Simulation summary

rev-vdW-DF2 predicts that ZrTe2 (zirconium ditelluride) in P6_3mc has an E_form of -0.88 eV per atom. As measured, ZrTe2 (P-3m1) has a formation enthalpy of -294.1 kJ/mol, or -1.016 eV/atom (powder, 298.15 K, fluorine combustion calorimetry).